According to r2SCAN+rVV10, hexagonal SrRh3Zn2 (space group P6/mmm) (remark: doubtful: it includes the strain energy of another functional's geometry) has a ΔEf of -0.36 eV/atom.
According to DFT (PBEsol), tetragonal Sc2ZrPd3 (space group P4/mmm) has a ħω_p (directional average) of 5.649 eV, an in-plane Drude plasma frequency of 6.016 eV, a c-axis Drude plasma frequency of 4.831 eV, a direction-averaged ρλ of 8.046 10⁻¹⁶ Ω m², a ρ0λ within the basal plane of 7.200 10⁻¹⁶ Ω m² and a bulk resistivity × MFP, c direction of 10.52 10⁻¹⁶ Ω m².
According to PBEsol+SOC, Pt8B3C (space group P422) (on the lattice of Fe8B3C) has a mean density of states in a window of roughly ±0.4 eV centred on EF of 0.368 states/eV per atom.
At the DFT (PBEsol) level, TaCu (space group Cmmm) (on the lattice of TaAl) shows an electron-phonon coupling constant λ of 0.896 and a mean free path le of conduction electrons at 300 K of 3.073 nm.
According to PET-MAD-S 1.6 (machine-learned potential), orthorhombic RhGaS (space group Pmn21) (+1% uniaxial strain along [010]) has a volume per atom of 16.3 Å3/atom.
According to hybrid DFT (HSE06), trigonal NaGeO6I (space group P312) (-2% biaxial strain in the (0001) plane) has a lowest optical phonon frequency at Γ (imaginary shown as negative) of 149.9 cm⁻¹.
At the DFT (r2SCAN) level, hcp Ag shows a bulk resistivity × MFP, c direction of 8.781 10⁻¹⁶ Ω m².
According to DFT (r2SCAN), C15 TaV2 (remark: doubtful) has a bulk resistivity at room temperature of 110.8 uOhm cm.
At the hybrid DFT (HSE06) level, orthorhombic SrIn4AgPd2 (space group Immm) shows a ΔEf of -0.56 eV/atom.
At the MACE-MPA-0 (machine-learned potential) level, monoclinic CuSeO3 (space group P21/m) shows a volume per atom of 12.2 Å3/atom. When CuSeO3 (P-1) is measured, the volume is 13.20 Å³/atom (diffraction).
According to PET-MAD-S 1.6 (machine-learned potential), tetragonal Ga2At3 (space group I41/amd) (-1.5% biaxial strain in the (110) plane) has a lowest optical phonon frequency at Γ (imaginary shown as negative) of -37.36 cm⁻¹.
According to DFT (PBEsol), rhombohedral In2Al5P3As4 (space group R3m) (-4.5% uniaxial strain along [0001]) has an E(ε) − E(0) of 18.12 meV/atom and a σ_uniaxial (tensile > 0) of -5.458 GPa.
At the rVV10 level, monoclinic SnBrI (space group C2/m) (on the lattice of PbBrI) (remark: without LO-TO splitting) shows a highest optical phonon frequency at Γ of 130 cm⁻¹.
According to DFT (PBEsol), orthorhombic Ir2CrGaO8 (space group Immm) has a ΔE_mix vs. Cmmm IrGaO4 and Cmmm IrCrO4 of -6.354 meV/atom, a ν_VRH of 0.315, a polycrystalline longitudinal sound velocity of 6.718 km s⁻¹, a shear sound speed (polycrystalline) of 3.494 km s⁻¹ and a θD from the mean sound velocity of 538.2 K.
At the DFT (r2SCAN) level, TaTiSi (space group Cmcm) shows a ΔEf of -0.53 eV/atom.
At the hybrid DFT (HSE06) level, SbNO (space group Cc) (remark: without LO-TO splitting) shows a highest optical phonon frequency at Γ of 928 cm⁻¹.
According to DFT (r2SCAN), triclinic Zn2Ge2P2SbAs (space group P1) (remark: doubtful) has an electron effective mass of 0.08 m_e.
At the DFT (r2SCAN) level, trigonal MgLaPt2Al2 (space group P-3m1) shows a mean density of states in a window of roughly ±0.2 eV centred on EF of 0.554 states/eV per atom, a ħω_p (directional average) of 4.534 eV, an in-plane Drude plasma frequency of 5.263 eV, a c-axis Drude plasma frequency of 2.506 eV, a direction-averaged ρλ of 14.52 10⁻¹⁶ Ω m² and a ρ0λ within the basal plane of 11.39 10⁻¹⁶ Ω m².
According to DSH+SOC, trigonal CdHgZn4Se6 (space group P3m1) has a calculated band gap of 1.42 eV.
According to hybrid DFT (HSE06), MgHg2Zn3S6 (space group P3m1) (at 2 GPa) has a lowest optical phonon frequency at Γ (imaginary shown as negative) of 21.72 cm⁻¹.
At the PET-MAD-S 1.6 (machine-learned potential) level, Mo2Ru (space group P-3m1) shows a volume per atom of 15.0 Å3/atom.
At the DFT (PBEsol) level, orthorhombic Ti2W3C5 (space group Amm2) shows a mean density of states in a window of roughly ±0.2 eV centred on EF of 0.749 states/eV per atom, an arithmetic mean of the Voigt and Reuss shear moduli of 165.5 GPa, a Hill Young's modulus EH of 422.6 GPa, a ν_VRH of 0.277, a polycrystalline longitudinal sound velocity of 6.878 km s⁻¹ and a shear sound speed (polycrystalline) of 3.821 km s⁻¹.
According to hybrid DFT (HSE06), YZnGa2 (space group P4/mmm) has a mean density of states in a window of roughly ±0.2 eV centred on EF of 0.228 states/eV per atom, an average electron speed at the Fermi level of 10.36 10⁵ m/s, an arithmetic mean of the Voigt and Reuss shear moduli of 56.77 GPa, a Hill Young's modulus EH of 135.2 GPa, a C11 of 136.9 GPa and a C12 of 38.46 GPa.
According to hybrid DFT (HSE06), rhombohedral Sn4SiGe5 (space group R3m) (at 0.5 GPa) has a volume per atom of 27.1 Å3/atom.
At the MACE-MPA-0 (machine-learned potential) level, cubic AgMgRhH6 (space group F-43m) shows a volume per atom of 8.6 Å3/atom.
According to hybrid DFT (HSE06), Pb5ZnS5Te (space group Cm) has a volume per atom of 28.1 Å3/atom.
According to DFT (PBEsol), tetragonal Ti4AuCu (space group P4/mmm) has a lowest optical phonon frequency at Γ (imaginary shown as negative) of 83.12 cm⁻¹.
According to PET-OMAD-S (machine-learned potential), trigonal In3AlAs2Sb2 (space group P3m1) (+2% uniaxial strain along [0001], other dimensions held) (remark: without LO-TO splitting) has a highest optical phonon frequency at Γ of 323 cm⁻¹.
According to ωB97X, cubic Ge3P4 (space group P-43m) has a calculated band gap of 4.90 eV.
According to DFT (LDA), monoclinic Y4Te3Se3S (space group C2) (remark: doubtful: it includes the strain energy of another functional's geometry) has a ΔE_mix vs. C2/m Y4Te3S4 and C2/m Y4Te3Se4 of 7.069 meV/atom.
At the mTASK level, tetragonal BaScSe2F (space group P4/mmm) shows an electron effective mass of 0.44 m_e.
According to hybrid DFT (HSE06), tetragonal DyRuSi3 (space group I4mm) has a spin polarization near EF of -4.19 % and a largest single-site spin moment (m_max) of 5.034 μB.